## wurtzite BP in P63mc, +2.25% biaxial strain in the (11-20) plane, other dimensions held
r²SCAN results
E<sub>strained</sub> − E<sub>unstrained</sub>: 16.60 meV/atom
average of the two in-plane principal stresses (tension taken as positive): 9.654 GPa

## Ru2Cu in I4/mmm
r²SCAN results
phonon resistivity ρ<sub>ph</sub> perpendicular to c at T = 300 K: 6.040 μΩ·cm
300 K lattice-scattering resistivity along c: 11.59 μΩ·cm
λ<sub>ep</sub>: 0.295
electron mean free path at 300 K: 10.72 nm

## Cd<sub>4</sub>S<sub>3</sub>Se in I4/mmm, tetragonal, +2% uniaxial strain along [100], other dimensions held
r²SCAN-L results
E<sub>strained</sub> − E<sub>unstrained</sub>: 2.471 meV/atom
applied uniaxial stress (σ > 0 for tension): 2.299 GPa

## As<sub>2</sub>Se<sub>3</sub> in C2/m, monoclinic, -3% uniaxial strain along [100]
HISS results
calculated bandgap energy: 1.1 eV
observed: unstrained As2Se3 (amorphous): optical gap = 1.77 eV

## K2TeCl4 in I4/mmm
r²SCAN results
mass density: 2.639 g/cm3
mean nearest-neighbour distance: 2.805 angstrom
lattice parameter a: 7.335 angstrom
c-axis lattice parameter: 8.133 angstrom
mean first-shell distance ⟨R⟩ for the Cl site: 2.609 angstrom

## alpha-GeTe, +3.6% shear strain between [11-20] and [1-100]
rSCAN results
E<sub>strained</sub> − E<sub>unstrained</sub>: 4.031 meV/atom
shear stress τ: 1.273 GPa

## Ge<sub>2</sub>Sn<sub>5</sub>Si in Cmm2, orthorhombic, -3% biaxial strain in the (001) plane
GFN1-xTB (tight binding) results
remark: doubtful: it relaxed to a cell whose proportions differ from the given one's by over 8%
atomic volume: 30 Å3/atom

## Co4Ni2AlIn5 in I4/mmm
GGA-PBEsol results
enthalpy of formation: -0.1 eV/atom

## Pb<sub>3</sub>Sn<sub>3</sub>S<sub>4</sub>Se<sub>2</sub> in P3m1, trigonal
GGA-PBEsol results
enthalpy of formation: -0.5 eV/atom

## YMgZnAl in F-43m, at 1.5 GPa
HSE results
calculated bandgap energy: 0.0 eV

## Ag<sub>2</sub>InSnSb<sub>2</sub> in R3m, rhombohedral, -1.5% uniaxial strain along [0001]
PET-OMat-S (machine-learned potential) results
atomic volume: 26 Å3/atom

## alpha-Sn in Fd-3m, cubic, -0.5% biaxial strain in the (110) plane
LDA results
remark: without LO-TO splitting
maximum zone-center phonon frequency (no LO-TO splitting): 195 1/cm
observed: Sn (alpha-Sn, diamond structure, Fd-3m): highest zone-centre phonon = 197 cm⁻¹ (film, Raman spectroscopy)

## VW in P4/nmm, tetragonal
r²SCAN results
basal-plane ρλ: 5.854 10⁻¹⁶ Ω m²
out-of-plane (c-axis) ρλ product: 6.183 10⁻¹⁶ Ω m²

## Be<sub>2</sub>C<sub>3</sub> in Pnnm, orthorhombic
GGA-PBEsol results
calculated min. direct gap: 2.116 eV

## ScAl7N8 in P3m1
r²SCAN results
atomic volume: 11 Å3/atom

## Cu3Sn in P63/mmc, -2% biaxial strain in the (0001) plane
r²SCAN+SOC results
remark: doubtful
density of states N(E) averaged over approximately E<sub>F</sub> ± 0.2 eV: 0.286 states/eV per atom
E<sub>strained</sub> − E<sub>unstrained</sub>: 6.185 meV/atom

## MgTiIrGa in F-43m
GGA-PBEsol results
K<sub>0</sub>: 162 GPa

## CdZr2N in R3m
LDA results
density of states N(E) averaged over approximately E<sub>F</sub> ± 0.2 eV: 0.591 states/eV per atom
mean Fermi speed: 3.407 10⁵ m/s

## MgSnN2 in I41/amd
DD-r²SCANH results
calculated min. direct gap: 3.397 eV
observed: MgSnN2 (alloy, Fm-3m): band gap = 2.3 eV

## CdSn4S2Se3 in R3m
GGA-PBEsol results
enthalpy of formation: -0.3 eV/atom

## Au<sub>2</sub>Al<sub>2</sub>Se<sub>3</sub>Te in C2, monoclinic
HSE results
calculated bandgap energy: 1.9 eV

## Zr<sub>5</sub>C<sub>2</sub>N<sub>3</sub> in P-6m2, hexagonal
r²SCAN results
phonon resistivity ρ<sub>ph</sub> perpendicular to c at T = 300 K: 83.97 μΩ·cm
300 K lattice-scattering resistivity along c: 39.65 μΩ·cm
λ<sub>ep</sub>: 0.764
electron mean free path at 300 K: 2.989 nm

## Rb<sub>2</sub>CuBr<sub>3</sub>Cl in Amm2, orthorhombic
LDA results
remark: not the ground state; doubtful: it includes the strain energy of another functional's geometry
enthalpy of formation: -1.4 eV/atom

## ScTlGeF<sub>6</sub> in P312, trigonal
CAM-B3LYP results
calculated min. direct gap: 8.801 eV

## GaN in P42/mnm
vdW-DF3-opt2 results
enthalpy of formation: -0.6 eV/atom
observed: GaN (P63mc): formation enthalpy = -160 kJ/mol, or -0.81 eV/atom (298 K, thermochemical tables)

## K<sub>2</sub>NaLiZn<sub>2</sub>Se<sub>4</sub> in C222, orthorhombic
evGW0@PBEsol results
calculated bandgap energy: 2.8 eV

## Mo<sub>2</sub>NiAl<sub>3</sub> in R-3m, rhombohedral
HSE results
enthalpy of formation: -0.4 eV/atom

## SrMg<sub>2</sub>P<sub>2</sub>O<sub>8</sub> in R-3, rhombohedral
SevenNet-0 (machine-learned potential) results
lowest q = 0 optical phonon frequency ν<sub>opt</sub> (minus sign if imaginary): 54.82 1/cm

## NaSr<sub>2</sub>InBr<sub>6</sub> in R3, rhombohedral
GAM results
m<sub>e</sub>*: 0.88 m_0

## MgTe in F-43m, cubic, on the lattice of MnTe
HSE results
calculated bandgap energy: 3.4 eV
observed: unstrained MgTe (F-43m): band gap = 3.67 eV (2 K)

## hR24-WB<sub>3</sub> in R-3m, rhombohedral
GGA-PBEsol results
density of states N(E) averaged over approximately E<sub>F</sub> ± 0.2 eV: 0.101 states/eV per atom
Voigt–Reuss–Hill shear modulus: 248.2 GPa
Young's modulus (Voigt–Reuss–Hill average): 583.9 GPa
elastic tensor component C<sub>11</sub>: 652.8 GPa
elastic tensor component C<sub>12</sub>: 108.7 GPa
elastic tensor component C<sub>13</sub>: 179.1 GPa

## Cu<sub>2</sub>CdSiS<sub>4</sub> in I-42m, tetragonal
GGA-PBEsol results
atomic volume: 19 Å3/atom
observed: Cu2CdSiS4 (Pmn21): volume = 19.24 Å³/atom (diffraction)